When Sr2ZrTiO6 (P4/mmm) is calculated with HSEsol, the calculated band gap is 3.18 eV.
When Hf2SiN4 (I-42d) is calculated with DFT-PBE, the calculated band gap is 1.57 eV.
When ZrTi3Si2Ge2 (Pm) is calculated with revPBE, the calculated band gap is 0.00 eV.
When FeBiI (Pmn2_1) (-2.25% uniaxial strain parallel to [001]) is calculated with DFT-PBEsol, the calculated band gap is 0.00 eV.
We ran HSEsol on GeSc4Te7 (P-3m1) (-0.8% biaxial strain in the (0001) plane) and found that its calculated band gap is 1.02 eV.
When Zn2SnGeO6 (R3) is calculated with revPBE, the calculated band gap is 1.21 eV.
We ran LAK on HfWO4 (P2_1) (+3.6% uniaxial strain parallel to [100]) and found that its calculated band gap is 0.00 eV.
When NaBiO2 (C2/c) (-0.75% uniaxial strain parallel to [001]) is calculated with DFT-PBE, the calculated band gap is 1.21 eV.
We ran DFT-PBE on Ag3Au3Bi2 (Pm) (at 1.5 GPa) and found that its calculated band gap is 0.00 eV.
When Al2SeS (P2_1/m) is calculated with HSE06@PBE, the calculated band gap is 2.18 eV.
We ran RPBE on Be2NiZnAl2 (Pm) (at 12 GPa) and found that its calculated band gap is 0.00 eV.
We ran DFT-PBE on ZnCdSb2O7 (Imma) and found that its calculated band gap is 0.61 eV.
We ran hybrid DFT (HSE06) on SnGe4Se5 (Cm) (biaxially strained by -3% in the (001) plane, cell otherwise fixed) and found that its calculated band gap is 0.00 eV.
We ran SCAN on W2MoSi6 (C222) (remark: doubtful: the gap is so narrow that the bands may be crossed or inverted) and found that its calculated band gap is 0.12 eV.
We ran DFT-PBE on GeSi2N4 (R3m) (-3% uniaxial strain parallel to [0001]) and found that its calculated band gap is 2.38 eV.
We ran WC on nickel carbonate (R-3c) and found that its calculated band gap is 1.52 eV.
We ran HSE06@PBE on Zn2SSe (P3m1) (-3.6% (0001) biaxial strain) and found that its calculated band gap is 2.34 eV.
We ran HSE06@PBE on Rb2PtH6 (Fm-3m) (using the Cs2PtH6 cell parameters) and found that its calculated band gap is 5.09 eV.
When MgZn2O3 (P6_3mc) is calculated with HSE06@PBE, the calculated band gap is 3.18 eV. As measured, MgZn2O3 (alloy, P63mc) has a band gap of 3.99 eV (film, optical transmission).
We ran r²SCAN+rVV10 on PbSiAs2 (R3m) (pressure: 6 GPa) and found that its calculated band gap is 0.00 eV.
When hexagonal Ge2Sb2Te5 (P-3m1) (+5.4% shear strain between [11-20] and [0001]) is calculated with PBE0@PBE (remark: doubtful: the k-points may have missed a band edge, or a crossing of bands), the calculated band gap is 1.00 eV. Measurements on unstrained Ge2Sb2Te5 (hexagonal, P-3m1) find an optical gap of 0.5 eV.
When GaAlBN3 (P3m1) (pressure: 4 GPa) is calculated with GW (G0W0 from PBEsol), the calculated band gap is 4.19 eV.
When Mg2TiSiO6 (R3) (at 9 GPa) is calculated with DFT (LDA), the calculated band gap is 3.44 eV.
When NaH4N3C3O4 (P-1) (+2% uniaxial strain parallel to [001]) is calculated with HSE06@PBE, the calculated band gap is 6.24 eV. In experiments on unstrained NaH4N3C3O4 (P-1), the optical gap is 5.06 eV (powder, UV/Vis absorption edge).
When Nb2Mo2Se7Te (Pm) is calculated with hybrid DFT (HSE06), the calculated band gap is 0.00 eV.
We ran DFT-PBE on CoAs (Pnma) (+3% biaxial strain in the (001) plane) and found that its calculated band gap is 0.00 eV. In experiments on unstrained CoAs (Pnma), the band gap is 0 eV (metallic, no gap).
When Ta2SiS (Amm2) is calculated with DFT-PBE, the calculated band gap is 0.00 eV.
We ran PBEsol+D3 on Ga4B2N3As3 (Cm) and found that its calculated band gap is 0.00 eV.
When MgZn3O4 (Pmm2) (pressure: 10 GPa) is calculated with HSE06@PBE, the calculated band gap is 3.20 eV. In experiments on Mg0.25Zn0.75O (alloy, wurtzite, P63mc), the band gap is 3.8 eV (film, 300 K, optical absorption).
We ran HSE06@PBE on CdZn3Se4 (Pm) and found that its calculated band gap is 2.00 eV. In experiments on CdZn3Se4 (alloy, F-43m), the band gap is 2.46 eV (film, 15 K, photoluminescence).
When HfWTi2O8 (Pm) (-1.5% uniaxial strain parallel to [100]) is calculated with DFT (r2SCAN), the calculated band gap is 0.00 eV.
We ran rev-vdW-DF2 on Sn2Ti2SSe7 (P3m1) and found that its calculated band gap is 0.00 eV.